As measured, Sr3Fe2O4Cl2 (I4/mmm) has a = 4.01, c = 22.65 Å. r2SCAN predicts that Sr3Fe2O4Cl2 in I4/mmm has a lattice parameter along the a axis of 4.003 Å, a lattice constant c of 22.09 Å, a mass density of 4.779 g/cm^3 and a nearest-neighbor distance averaged over all atoms of 2.364 Å.
PBEsol gives CoIrRu in No. 156 (8 GPa) a lattice parameter along the a axis of 2.645 Å, a lattice constant c of 12.31 Å, a mass density of 15.68 g/cm^3, a nearest-neighbor distance averaged over all atoms of 2.533 Å, a shortest Ru–neighbor distance in the first coordination shell of 2.499 Å and a longest Ru bond length in the first coordination shell of 2.652 Å.
HSE06 gives Cd5Mg2Te7 in No. 160 a lattice parameter along the a axis of 4.622 Å, a lattice constant c of 79.09 Å, a mass density of 5.119 g/cm^3, a nearest-neighbor distance averaged over all atoms of 2.821 Å, a shortest Cd–neighbor distance in the first coordination shell of 2.835 Å and a longest Cd bond length in the first coordination shell of 2.846 Å.
As measured, CrB (MoB type (low-temperature modification), I41/amd) at ambient pressure has a = 2.94, c = 15.72 Å. As measured, CrB (tetragonal, I41/amd) at ambient pressure has a density of 6200 kg/m³. r2SCAN predicts that tetragonal chromium monoboride (15 GPa) has a lattice parameter along the a axis of 2.861 Å, a lattice constant c of 15.40 Å, a mass density of 6.618 g/cm^3, a nearest-neighbor distance averaged over all atoms of 1.933 Å, a shortest Cr–neighbor distance in the first coordination shell of 2.116 Å and a longest Cr bond length in the first coordination shell of 2.221 Å.
r2SCAN gives Ir6VTi in No. 187 (5 GPa) a lattice parameter along the a axis of 5.418 Å, a lattice constant c of 4.353 Å, a mass density of 18.79 g/cm^3, a nearest-neighbor distance averaged over all atoms of 2.678 Å, a shortest V–neighbor distance in the first coordination shell of 2.675 Å and a longest V bond length in the first coordination shell of 2.709 Å.
r²SCAN+D3(BJ) predicts that C14H14B2N2O12Pt in No. 2 (1.5 GPa) has a lattice parameter along the a axis of 3.436 Å, a b of 10.10 Å, a lattice constant c of 12.13 Å, a mass density of 2.540 g/cm^3, a nearest-neighbor distance averaged over all atoms of 1.150 Å and a shortest C–neighbor distance in the first coordination shell of 1.078 Å.
r2SCAN gives PdNi2In in P4/mmm (+2% biaxial strain in the (001) plane) a lattice parameter along the a axis of 3.921 Å, a lattice constant c of 3.654 Å, a mass density of 10.01 g/cm^3, a nearest-neighbor distance averaged over all atoms of 2.680 Å, a shortest In–neighbor distance in the first coordination shell of 2.680 Å and a longest In bond length in the first coordination shell of 2.773 Å.
r2SCAN predicts that HgAsSb in P3m1 (+2% biaxial strain in the (0001) plane) has a lattice parameter along the a axis of 4.127 Å, a lattice constant c of 5.555 Å, a mass density of 8.050 g/cm^3, a nearest-neighbor distance averaged over all atoms of 2.876 Å, a shortest Hg–neighbor distance in the first coordination shell of 3.114 Å and a longest Hg bond length in the first coordination shell of 3.218 Å.
r2SCAN predicts that Ga2In5As2Sb5 in R3m (at 0.5 GPa) has a lattice parameter along the a axis of 4.449 Å, a lattice constant c of 76.42 Å, a mass density of 5.599 g/cm^3, a nearest-neighbor distance averaged over all atoms of 2.669 Å, a shortest Sb–neighbor distance in the first coordination shell of 2.646 Å and a longest Sb bond length in the first coordination shell of 2.838 Å.
HSE06+D3 gives C22H18B2 in P21/c (at 4 GPa) a lattice parameter along the a axis of 3.627 Å, a b of 9.811 Å, a lattice constant c of 18.20 Å, a mass density of 1.559 g/cm^3, a nearest-neighbor distance averaged over all atoms of 1.162 Å and a shortest H–neighbor distance in the first coordination shell of 1.078 Å.
r2SCAN gives Hf4InSn in Cmmm a lattice parameter along the a axis of 5.101 Å, a b of 9.990 Å, a lattice constant c of 5.094 Å, a mass density of 12.12 g/cm^3 and a nearest-neighbor distance averaged over all atoms of 3.039 Å.
r2SCAN gives In2Sc2Y3N7 in No. 139 a lattice parameter along the a axis of 3.362 Å, a lattice constant c of 32.91 Å, a mass density of 6.110 g/cm^3 and a nearest-neighbor distance averaged over all atoms of 2.281 Å.